Computed values

Calculations on AlGaNP (space group Pmm2, orthorhombic) (uniaxial strain ε = -0.5% along [100]) with MACE-MPA-0 (machine-learned potential) yield a V/N of 15.3 Å³ per atom.

Calculations on Cu₂WTi (space group P4mm, tetragonal) with r²SCAN yield a ρ of 10.69 g cm⁻³, a nearest-neighbor distance averaged over all atoms of 2.594 Å, a unit cell dimension a of 3.143 Å, a c of 5.640 Å and a mean distance between the tungsten site and the 14 closest atoms of 2.826 Å.

With SCAN, we obtain for Ag₃IrTi₄ (space group P4/mmm, tetragonal) (lattice parameters set to Ti₄IrCu₃ values) a density of electronic states g(E) within roughly 0.2 eV on either side of the Fermi level of 1.059 states/eV per atom.

With WC, we obtain for ordered In₀.₅Al₀.₅N (space group P3m1, trigonal) (uniaxial strain ∥ [0001]: +2%, transverse dimensions constant) a calculated band gap of 0.70 eV. As measured, In0.5Al0.5N (alloy, wurtzite, P63mc) has an optical gap of 2.56 eV (film, sputtered on sapphire, degenerate n-type 10^20-10^21 cm-3, Burstein-Moss shifted).

With optB88-vdW, we obtain for ordered MoS₀.₅Se₁.₅ (space group Pmn2₁, orthorhombic) (-1.6% biaxial strain parallel to (001)) a hole eff. mass (directional harmonic avg.) of 0.991 m_0.

With GGA-PBE, we obtain for Al₄Sr (space group I4/mmm, tetragonal) (uniaxial strain ε = -3% along [001]) a density of electronic states g(E) within roughly 0.2 eV on either side of the Fermi level of 0.265 states/eV per atom, an E(ε) − E(0) of 7.041 meV per atom and a σ (uniaxial, tension positive) of -3.308 GPa.

With GGA-PBE, we obtain for Zr3Si3N8 (space group R3) a minimum optical phonon frequency ω_min at the Γ point (imaginary modes negative) of 100.6 cm-1, an average high-frequency dielectric constant of 7.073, an orientationally averaged refractive index in the long-wavelength limit of 2.659 and an extraordinary minus ordinary refractive index of -0.073.

Calculations on FeBi₂ScO₆ (space group R3, rhombohedral) (uniaxial strain ε = +1.2% along [0001]) with GGA-PBEsol yield a highest spin moment of any atom of 3.939 μB, an E(ε) − E(0) of 0.515 meV per atom and a σ (uniaxial, tension positive) of 1.367 GPa.

Calculations on PdZrS₄ (space group P2/m, monoclinic) (+2.4% biaxial strain parallel to (100)) with B3LYP yield a calculated band gap of 0.97 eV.

Calculations on zinc blende Sn₀.₅Ge₀.₅ with GGA-PBE yield a bulk modulus B of 46 GPa.

Calculations on GeMnFe3O7 (space group P63) with PBE+U yield a V/N of 11.6 Å³ per atom.

With GGA-PBEsol, we obtain for MoCrB4 (space group P6/mmm) (+1.5% uniaxial strain along [1-100]) a calculated band gap of 0.00 eV.

With GGA-PBE, we obtain for m-hafnia a unit cell dimension a of 5.141 Å, a lattice parameter b of 5.190 Å, a c of 5.325 Å, a ρ of 9.984 g cm⁻³, a nearest-neighbor distance averaged over all atoms of 2.080 Å and a lattice angle β of the conventional cell of 99.69 °. Measurements on it find a = 5.116, b = 5.172, c = 5.295 Å (on the paper's own axes) and a density of 10.108 g/cm³ (monoclinic, baddeleyite type, 298 K, X-ray density).

With rVV10, we obtain for GeSn₂ZnO₄ (space group P4/nmm, tetragonal) an electron band mass of 0.46 m_0.

Calculations on ordered Cd₀.₅Zn₀.₅O (space group P3m1, trigonal) (uniaxial strain ε = -1% along [0001]) with GGA-PBEsol yield a unit cell dimension a of 3.388 Å, a c of 5.574 Å, a ρ of 6.289 g cm⁻³, a nearest-neighbor distance averaged over all atoms of 2.014 Å, a shortest center-to-vertex distance in the Zn coordination polyhedron of 1.936 Å and a longest Zn bond length in the first coordination shell of 2.031 Å.

Calculations on PbSiCSn (space group P3m1) (at 3 GPa) with GGA-PBE yield a density of electronic states g(E) within roughly 0.4 eV on either side of the Fermi level of 0.339 states/eV per atom.